crystal  space group  method  result  measured
Cu₂NiMn₃O₈  Cm  r2SCAN+U  calculated smallest valence-to-conduction band separation at the same k-point 0.33 eV  -
MgAlF₅  C2/c  HSE  calculated smallest valence-to-conduction band separation at the same k-point 9.38 eV  -
orthorhombic SnWO₄  -  HSE  calculated smallest valence-to-conduction band separation at the same k-point 1.99 eV; calculated band gap with SOC 1.89 eV  band gap 1.7 eV (α (orthorhombic), indirect, approximate); SnWO4 (β, cubic, P213): band gap 2.6 eV
ordered Sc₀.₂Al₀.₈N  P6₃mc  HSE  calculated smallest valence-to-conduction band separation at the same k-point 4.61 eV  Sc0.2Al0.8N (wurtzite, P63mc): band gap 5.4 eV (film, optical absorption)